Calculated properties

Within PBE, orthorhombic Ag₂VI₃O₁₁ (space group Pbca, #61) is found to have a cell volume per atom of 15.4 Å³/atom.
In experiments on OsSe2 (Pa-3), the volume is 17.52 Å³/atom (diffraction). pyrite-type OsSe₂ was studied in B3LYP, where its cell volume per atom equals 18.5 Å³/atom.
Experiment gives Gd(NO3)(OH)2 (P21) a volume of 10.11 Å³/atom (296 K, diffraction). monoclinic Gd(NO₃)(OH)₂ (space group P2₁, #4) was studied in PBE0, where its cell volume per atom equals 10.3 Å³/atom.
When KInS2 (C2/c) is measured, the volume is 27.91 Å³/atom (diffraction). Within vdW-DF2, monoclinic KInS₂ (space group C2/c, #15) is found to have a cell volume per atom of 30.2 Å³/atom.
In the lab, Re (P63/mmc) shows a volume of 14.71 Å³/atom (diffraction). hexagonal close-packed Re was studied in HSE06+D3, where its cell volume per atom equals 14.2 Å³/atom.
Within AM05, chalcopyrite LiGaTe₂ is found to have a cell volume per atom of 29.9 Å³/atom.
In the lab, SbAs (R-3m) shows a volume of 25.35 Å³/atom (diffraction). SbAs (space group R3m) was studied in optB88-vdW, where its cell volume per atom equals 27.1 Å³/atom.
Experimentally, TiCl4 (P21/c) has a volume of 29.62 Å³/atom (150 K, diffraction). monoclinic TiCl₄ (space group P2₁/c, #14) was studied in MS2, where its cell volume per atom equals 34.6 Å³/atom.
Experimentally, RuAs2 (Pnnm) has a volume of 16.61 Å³/atom (diffraction). löllingite-type RuAs₂ was studied in vdW-DF3-opt2, where its cell volume per atom equals 16.9 Å³/atom.
Experiment gives CsAu (Pm-3m) a volume of 38.71 Å³/atom (diffraction). CsCl-type CsAu was studied in PBEsol, where its cell volume per atom equals 36.0 Å³/atom.
Within LAK, orthorhombic Ag₂WO₄ (space group Pnn2, #34) is found to have a cell volume per atom of 14.5 Å³/atom.
When U3Si (I4/mcm) is measured, the volume is 19.77 Å³/atom (diffraction). Within PBE+D3, tetragonal U₃Si is found to have a cell volume per atom of 18.4 Å³/atom.
As measured, ScRh3 (Pm-3m) has a volume of 14.83 Å³/atom (diffraction). Within SCAN, L12 ScRh₃ is found to have a cell volume per atom of 14.6 Å³/atom.
Measurements on Na2WO4 (Fd-3m) find a volume of 13.59 Å³/atom (298 K, diffraction). Within RPBE, spinel Na₂WO₄ is found to have a cell volume per atom of 14.9 Å³/atom.
Measurements on InTaO4 (P2/c) find a volume of 11.98 Å³/atom (diffraction). wolframite InTaO₄ was studied in r2SCAN, where its cell volume per atom equals 12.1 Å³/atom.
orthorhombic EuCdGeSe₄ (space group Ama2, #40) was studied in revPBE, where its cell volume per atom equals 29.3 Å³/atom.
Experimentally, BeSO4 (I-4) has a volume of 11.59 Å³/atom (diffraction). BeSO4 (space group I-4) was studied in PET-MAD (a learned potential that was trained on r²SCAN), at its own relaxed structure and not DFT's, where its cell volume per atom equals 11.6 Å³/atom.
Na2IrO3 (space group C2/m) was studied in BLYP, where its cell volume per atom equals 12.1 Å³/atom.
When VBO3 (R-3c) is measured, the volume is 8.64 Å³/atom (diffraction). Within HSE06, calcite-type VBO3 (space group R-3c) is found to have a cell volume per atom of 8.9 Å³/atom.
Measurements on LuCo3B2 (P6/mmm) find a volume of 10.77 Å³/atom (diffraction). Within LAK, hexagonal LuCo₃B₂ (space group P6/mmm, #191) is found to have a cell volume per atom of 11.0 Å³/atom.
In the lab, Cs2CdGe3S8 (P212121) shows a volume of 28.32 Å³/atom (293 K, diffraction). orthorhombic Cs₂CdGe₃S₈ (space group P2₁2₁2₁, #19) was studied in revTPSS, where its cell volume per atom equals 31.3 Å³/atom.
Within PET-OMATPES (a learned potential that was trained on r²SCAN), at its own relaxed structure and not DFT's, zinc-blende AlP (space group F-43m) is found to have a cell volume per atom of 20.5 Å³/atom.
When CaZn2P2 (P-3m1) is measured, the volume is 19.31 Å³/atom (diffraction). Within HSEsol, trigonal CaZn₂P₂ (space group P-3m1, #164) is found to have a cell volume per atom of 18.7 Å³/atom.
hexagonal ReB₄ (space group P6₃/mmc, #194) was studied in revPBE, where its cell volume per atom equals 8.2 Å³/atom.